Crystal; Symmetry; System; Functional; Remark; Result; measured
cubic AuGeSc; F-43m, No. 216; -; DFT-HSE06; -; calculated smallest direct gap 1.266 eV; -
Zn5S2Te3; Imm2; -; GW (G₀W₀@r2SCAN); -; calculated smallest direct gap 2.111 eV; -
cubic Co2SnZn; Fm-3m, No. 225; -; DFT-PBEsol; -; "density of states within about 0.2 eV of the Fermi level 0.681 states/eV per atom; mean Fermi velocity 2.913 10⁵ m/s; spin polarisation near the Fermi level 31.09 %; shear modulus (Hill average) 44.69 GPa; Young's modulus (Hill average) 123.6 GPa; elastic constant C11 190.0 GPa"; -
rhombohedral Cl6InLi2Na; R3, No. 146; -; evGW@r2SCAN; -; calculated smallest direct gap 7.384 eV; -
monoclinic MoNbS4; Pm, No. 6; -; HSE06+D3(BJ); -; density of states within about 0.4 eV of the Fermi level 0.341 states/eV per atom; -
MgHfAg4; Cmmm; -; HSE03; -; density of states within about 0.4 eV of the Fermi level 0.349 states/eV per atom; -
beta-O7Si2Y2; C2/m, No. 12; biaxial ε∥ = +1.5%, (100) plane; vdW-DF3-opt2; -; volume 13 Å³ per atom; unstrained O7Si2Y2 (C2/m): volume 12.91 Å³/atom (100 K, diffraction)
hexagonal Hf3Te8W; P-6m2, No. 187; -; optB88-vdW; -; calculated band gap 0.0 eV; -
trigonal Cl6KMnSc; P312, No. 149; -; MACE-MPA-0 (machine-learned potential); doubtful: it relaxed to a cell whose proportions differ from the given one's by over 8%; lowest optical phonon at the zone centre (negative if imaginary) -66.36 cm⁻¹; -
Pb4Zn2SeTe5; P3m1; -; DFT-PBEsol; -; energy of formation -0.3 eV per atom; -
tetragonal Po2SSeZn4; I-4, No. 82; uniaxial [110] strain of +2%; DFT-HSE06; -; "lattice constant c 11.69 Å; density 6.197 g/cm³; mean distance to the nearest neighbour 2.486 Å; shortest distance from Zn to its first shell of neighbours 2.385 Å; longest distance from Zn to its first shell of neighbours 2.758 Å"; -
HfTa2V3C6; P4/mmm; -; r2SCAN+D3(BJ)-ATM; -; density of states within about 0.4 eV of the Fermi level 0.478 states/eV per atom; -
cubic MoTa2Ti; F-43m, No. 216; constrained to the TiV2Mo lattice; DFT-PBEsol; -; "density of states within about 0.2 eV of the Fermi level 1.153 states/eV per atom; mean Fermi velocity 5.598 10⁵ m/s; Drude plasma energy (mean over directions) 8.942 eV; resistivity times mean free path, ρλ (mean over directions) 4.049 10⁻¹⁶ Ω m²"; -
rhombohedral As3GaIn4P2; R3m, No. 160; at 3 gigapascals; PET-OMat-S (machine-learned potential); without LO-TO splitting; top optical phonon 328 cm⁻¹; -
rhombohedral AgSe2Tl; R-3m, No. 166; -; DFT-PBEsol; without LO-TO splitting; top optical phonon 136 cm⁻¹; -
Hf2N2S; P-3m1; +0.75% uniaxial strain along [0001]; DFT-HSE06; -; calculated band gap 1.5 eV; -